We ran optB88-vdW on alpha-Sn (Fd-3m) and found that its volume per atom is 37.3 A^3/atom. In the lab, it shows a volume of 34.19 Å³/atom (diffraction). When NbMo (Cmmm) is calculated with DFT-PBEsol, the volume per atom is 16.3 A^3/atom. When CoWP (Pnma) is calculated with DFT-PBE, the volume per atom is 12.2 A^3/atom. When ordered GaP0.2As0.4Sb0.4 (R3m) is calculated with DFT-r2SCAN, the volume per atom is 24.6 A^3/atom. When In4Al4P4Sb3As (Cm) is calculated with DFT-PBEsol, the volume per atom is 26.4 A^3/atom. When PtNiSi2 (Pmc2_1) is calculated with r²SCAN+rVV10, the volume per atom is 13.4 A^3/atom. We ran PET-MAD-S 1.6 (machine-learned potential) on TiWGa6 (C2/m) and found that its volume per atom is 14.9 A^3/atom. When BaPbSn2O6 (Fm-3m) is calculated with MACE-MPA-0 (machine-learned potential), the volume per atom is 14.3 A^3/atom.